Computed values

compound  space group  case  functional  remark  result  measured
Li<sub>4</sub>UO<sub>5</sub>  I4/m  -  r²SCAN  -  mean atomic volume 9.9 A^3/atom  -
C<sub>6</sub>H<sub>8</sub>O<sub>4</sub>  P1  external pressure of 2 GPa  PBEsol+D3(BJ)  -  m<sub>h</sub>* (harmonic average over directions) 3.572 mₑ  -
Ni<sub>3</sub>CuO  Pm-3m  -  PBEsol+SOC  -  DOS within ~0.2 eV of E<sub>F</sub> 0.867 states/eV per atom  -
CePt<sub>2</sub>Zn<sub>3</sub>  P6/mmm  biaxial ε<sub>∥</sub> = -2%, (0001) plane  PBEsol  -  calculated E<sub>gap</sub> 0.00 eV  -
Cs2S5  C2/m  -  r²SCAN  -  mean distance between the S site and its first-shell neighbors 2.617 Å  -
TiNbN<sub>2</sub>  P4/mmm  biaxial ε<sub>∥</sub> = +0.8%, (001) plane  LDA  doubtful  E(ε) − E(0) 2.813 meV per atom  -
NaBeAs  P6<sub>3</sub>/mmc  biaxial ε<sub>∥</sub> = -1%, (10-10) plane  PET-OMAD-S (machine-learned potential)  -  E(ε) − E(0) 1.259 meV per atom; mean biaxial stress (tension positive) -1.106 GPa  -
Al<sub>5</sub>GaNP<sub>3</sub>As<sub>2</sub>  Pm  -  PBEsol  -  Θ<sub>D</sub> (elastic) 459.7 K  -
Sc<sub>2</sub>Pd<sub>4</sub>ZnIn  R-3m  -  PET-OMAD-S (machine-learned potential)  without LO-TO splitting  highest Γ-point phonon frequency 225 cm^-1  -
LiICl<sub>2</sub>  P6<sub>3</sub>/mmc  external pressure of 0.5 GPa  r²SCAN  -  mean atomic volume 26.4 A^3/atom  -
BaNiCl<sub>6</sub>  R-3m  -  TPSS  -  calculated E<sub>g</sub>^dir 0.150 eV  -
Ru<sub>2</sub>AgNiAl<sub>4</sub>  P4mm  -  PBEsol  -  bulk modulus K 164 GPa  -
RbAlS<sub>2</sub>  Ama2  -  HSE06+BSE  -  reflectance R at λ = 589 nm 10.92 %; RI at 589 nm 1.987  -
Ge<sub>3</sub>Si<sub>3</sub>C<sub>8</sub>  R3m  -  r²SCAN  -  mean atomic volume 10.5 A^3/atom  -
HfZrTiNi<sub>4</sub>As<sub>3</sub>P  Pm  -  PBEsol  doubtful: the average over energy may be far from the value at the Fermi level itself, and can even change the other way  DOS within ~0.4 eV of E<sub>F</sub> 0.411 states/eV per atom  -
Mg<sub>2</sub>Cd<sub>2</sub>S<sub>2</sub>TeSe  Pm  -  PBEsol  -  mean atomic volume 26.8 A^3/atom  -
WNi<sub>5</sub>Al<sub>4</sub>  P4/mmm  biaxial ε<sub>∥</sub> = -3%, (001) plane  v2-sregTM  -  DOS within ~0.2 eV of E<sub>F</sub> 0.584 states/eV per atom  -
SrCd2As2  P-3m1  +0.8% uniaxial strain along [0001]  HSE06@PBE  -  calculated E<sub>g</sub>^dir 0.767 eV  -
Mn<sub>8</sub>Te<sub>3</sub>Se<sub>5</sub>  Cm  lattice parameters set to Zn<sub>8</sub>Te<sub>3</sub>Se<sub>5</sub> values  PBEsol+DMFT  -  largest long-lived d-shell local moment in the paramagnetic state 4.296 μ_B; max. d-shell μ<sub>inst</sub> 4.357 μ_B  -
V<sub>3</sub>Ag  Pm-3m  -  PET-OMAD-S (machine-learned potential)  -  Hill-averaged shear modulus G<sub>H</sub> 24.36 GPa; Young's modulus E in the Hill approximation 69.64 GPa; c<sub>11</sub> 167.2 GPa; c<sub>12</sub> 162.7 GPa; c<sub>44</sub> 70.84 GPa; polycrystalline Poisson's ratio ν (Hill average) 0.429  -
ZnSnN<sub>2</sub>  P2<sub>1</sub>/c  -  rev-vdW-DF2  -  mean atomic volume 14.4 A^3/atom  -
PtSn4-type IrSn<sub>4</sub>  -  +1% uniaxial deformation along [001]  PET-OMat-S (machine-learned potential)  -  mean atomic volume 23.8 A^3/atom  unstrained IrSn4 (I41/acd): volume 22.66 Å³/atom (diffraction)
RuNi3Ge2Si2  Amm2  +1% uniaxial strain along [010]  PBEsol  -  DOS within ~0.2 eV of E<sub>F</sub> 0.196 states/eV per atom; E(ε) − E(0) 0.249 meV per atom; σ (uniaxial, tension positive) 0.954 GPa  -
CoPt<sub>2</sub>Pd  P4/mmm  up-up-down-down magnetic structure  r²SCAN  -  magnetization M 0.00 μB/atom  -